## Ca2MgNi4Al3 (P-4m2)
MACE-MPA-0 (machine-learned potential) results
elastic stiffness coefficient c11: 108.0 GPa
elastic stiffness coefficient c12: 34.83 GPa
elastic stiffness coefficient c13: 59.47 GPa
elastic stiffness coefficient c33: 94.57 GPa
elastic stiffness coefficient c44: -28.35 GPa

## NaAuO2 (Cmcm)
DFT-PBEsol results
distance from Au to its farthest first-shell neighbor: 2.007 Å

## In4Sb (P-3m1)
DFT-r2SCAN results
theoretical VBM–CBM gap: 0.0 eV

## ε-FeSi (P213), -1.5% biaxial strain in the (110) plane
DFT-r2SCAN results
strain energy: 8.478 meV atom⁻¹
mean biaxial stress (tension positive): -8.577 GPa

## AlTe (Fm-3m)
DFT-PBEsol results
volume: 24 Å3/atom

## Pt3Ni (P4/mmm)
PET-OMat-S (machine-learned potential) results
volume: 14 Å3/atom

## SrMnBi2 (I-4m2), external pressure of 3 GPa
DFT-PBEsol results
maximum spin magnetic moment on a single atom: 3.634 Bohr magnetons
observed: SrMnBi2 (I4/mmm) at ambient pressure: ordered moment = 3.75 μB (single crystal, for Mn, 10 K, single-crystal neutron diffraction)

## C20H8Cl2Mn2O8S2 (P-1)
DD-RSH-CAM+SOC results
theoretical minimum vertical band gap: 4.881 eV

## C8H8O2Te2 (P-1), external pressure of 1.5 GPa
rVV10 results
DOS near E_F (about ±0.4 eV): 0.100 states/eV per atom

## SnGeSc4Te8 (R3m)
PET-MAD-S 1.6 (machine-learned potential) results
softest optical mode frequency at q = 0 (negative if unstable): 44.86 1/cm

## LiTaO3 (R-3c)
DFT-HSE06 results
theoretical minimum vertical band gap: 4.814 eV
observed: LiTaO3 (R3c): smallest direct gap = 4.9 eV (298 K)

## Ni2In-type Co2Ge
DFT-r2SCAN results
volume: 11 Å3/atom

## Ba3MgTa2O9 (P-3m1), at 3 GPa
DFT-HSE06 results
relative volume change: -1.964 %

## Mo2Co5Rh (Amm2)
rev-vdW-DF2 results
DOS near E_F (about ±0.2 eV): 0.800 states/eV per atom
spin polarisation in the vicinity of the Fermi level: -2.29 %
maximum spin magnetic moment on a single atom: 0.471 Bohr magnetons

## ordered Hf0.25Ti0.75O2 (Cm), +2% (100) biaxial strain
PET-OMat-S+D3(BJ) (machine-learned potential) results
volume: 12 Å3/atom

## BaMg5Au2 (Immm)
DFT-PBEsol results
E_f: -0.4 eV/atom

## SmZn2Ge2 (I4/mmm)
DFT-PBEsol results
magnetic moment: 1.2 Bohr magnetons per atom

## hexagonal LiO (P63/mmc), +1.5% uniaxial strain along [1-100], other dimensions held
DFT-PBEsol results
50th-percentile optical transition energy: 9.236 eV
strain energy: 0.626 meV atom⁻¹
longitudinal stress in uniaxial tension (+) or compression (−): 2.492 GPa

## HfTiZr2O2 (Pm), ordered, space group Pm, 62% unlike pairs
DFT-HSE06 results
DOS near E_F (about ±0.4 eV): 0.249 states/eV per atom

## La2Pt (Pnma)
PET-MAD-S 1.6 (machine-learned potential) results
softest optical mode frequency at q = 0 (negative if unstable): 37.11 1/cm

## FePt2Co (Pmmm)
DFT-PBEsol results
DOS near E_F (about ±0.2 eV): 1.026 states/eV per atom
⟨v_F⟩: 3.056 10⁵ m/s
spin polarisation in the vicinity of the Fermi level: -60.10 %
G_Hill: 108.3 GPa
Young's modulus E in the Hill approximation: 282.4 GPa
maximum spin magnetic moment on a single atom: 2.918 Bohr magnetons

## MgZnPb (P63/mmc)
DFT-r2SCAN results
DOS near E_F (about ±0.2 eV): 0.363 states/eV per atom

## Ti2Ta3V3 (Immm), lattice fixed to that of Ti2Ta3Nb3
DFT-r2SCAN results
mean nearest-neighbor separation: 2.788 Å
average of the 8 shortest interatomic distances from the V site: 2.810 Å

## KRbCd2Co2Cl12 (C2)
PET-OMat-S (machine-learned potential) results
volume: 29 Å3/atom

## C3H9ISn (P21/m), external pressure of 1.5 GPa
r²SCAN+D3(BJ) results
remark: without LO-TO splitting
ω_max(Γ): 3186 1/cm

## PdCoAu6 (I4/mmm)
EAM (force field) results
softest optical mode frequency at q = 0 (negative if unstable): 61.84 1/cm

## WSSe (Pm), uniaxial strain ε = +1.5% along [001]
r²SCAN+D3(BJ) results
cell length a: 5.592 Å
lattice constant b: 3.231 Å
unit cell dimension c: 12.99 Å
calculated density: 8.344 g/cm^3
mean nearest-neighbor separation: 2.446 Å
d_min(S–first shell): 2.398 Å

## MnP-type NiSi
MACE-MPA-0 (machine-learned potential) results
volume: 12 Å3/atom
observed: volume = 12.15 Å³/atom (diffraction)

## MoPSb (Cmc21), -2.4% biaxial strain in the (100) plane, other dimensions held
DFT-PBEsol results
DOS near E_F (about ±0.2 eV): 0.224 states/eV per atom
strain energy: 25.30 meV atom⁻¹
mean biaxial stress (tension positive): -10.06 GPa

## AsSe2 (C2)
r²SCAN+D3(BJ) results
m_e*: 1.29 m₀

## Ge4SSe2Te (R3m)
DFT-r2SCAN results
E_f: -0.1 eV/atom

## Y3TiN (Pm-3m)
DFT (LDA) results
remark: doubtful: it includes the strain energy of another functional's geometry
E_f: -0.6 eV/atom